Computed values

- rock-salt CdS [Fm-3m, #225], started as Pmmn: PBE+D3(BJ) average volume per atom 19.9 Å³/atom [experiment: CdS (F-43m): volume = 24.81 Å³/atom (diffraction)]
- HfGeO4 [P-4m2]: DFT (PBEsol) electron effective mass 0.23 m_0
- Cd₈S₇Se [P3m1, #156], +1.5% uniaxial strain along [1-100]: PBE+D3 calculated band gap Eg 0.83 eV
- CsLaBi intermetallic [I4/mmm, #139]: MACE-MPA-0 (machine-learned potential) wavenumber of the lowest-lying optical phonon at the Brillouin zone centre (negative if imaginary) 38.18 1/cm